DFT results

crystal & symmetry & theory & ⟨ωp⟩ [eV] & lab value \\
\hline
AgAuZn2 & Fm-3m & r²SCAN, from the Fermi surface & 9.28 & - \\
ZrBe2 & P6/mmm & r²SCAN, from the Fermi surface & 4.96 & - \\
Pd4Si & Cmmm & r²SCAN, from the Fermi surface & 5.38 & - \\
Y2IrGa3 & P63/mmc & r²SCAN, from the Fermi surface & 2.72 & - \\
Ti3P-type Ta3Si & - & r²SCAN, from the Fermi surface & 1.63 & - \\
BaTaSe3 & P63/mmc & r²SCAN+rVV10, from the Fermi surface & 2.36 & - \\
W3Sn & Pm-3n & r²SCAN, from the Fermi surface & 5.45 & - \\
Y4MgCo & F-43m & r²SCAN, from the Fermi surface & 0.84 & - \\
scandium monotelluride & P63/mmc & r²SCAN+rVV10, from the Fermi surface & 2.33 & - \\
TaWB2 & Amm2 & r²SCAN, from the Fermi surface & 6.36 & - \\
ScHf3 & P63/mmc & r²SCAN, from the Fermi surface & 3.16 & - \\
V2B3 & Cmcm & r²SCAN, from the Fermi surface & 4.56 & - \\
Y4SiSe3 & I4/mmm & r²SCAN, from the Fermi surface & 4.27 & - \\
Nb2Ge & Pnma & r²SCAN, from the Fermi surface & 3.25 & - \\
CaRhAs2 & Cmcm & r²SCAN+rVV10, from the Fermi surface & 3.97 & - \\
V4SiN3 & Cmcm & r²SCAN, from the Fermi surface & 2.04 & - \\
Ti2Si & I4/mcm & r²SCAN, from the Fermi surface & 3.07 & - \\
MoTe2 & P21/m & r²SCAN+rVV10, from the Fermi surface & 1.03 & - \\
Na6Tl3In & P21/m & r²SCAN, from the Fermi surface & 2.94 & - \\
yttrium nickel borocarbide & I4/mmm & r²SCAN, from the Fermi surface & 4.73 & plasma energy 4.25 eV (by reflectance and electron energy loss) \\
Nd2Ni2Cd & P4/mbm & r²SCAN, from the Fermi surface & 3.44 & - \\
LiZn3Se4 & I-42m & r²SCAN+rVV10, from the Fermi surface & 2.89 & - \\
AcNiZn2 & Cmcm & r²SCAN, from the Fermi surface & 4.10 & - \\
TmCoSi2 & Cmcm & r²SCAN, from the Fermi surface & 4.85 & - \\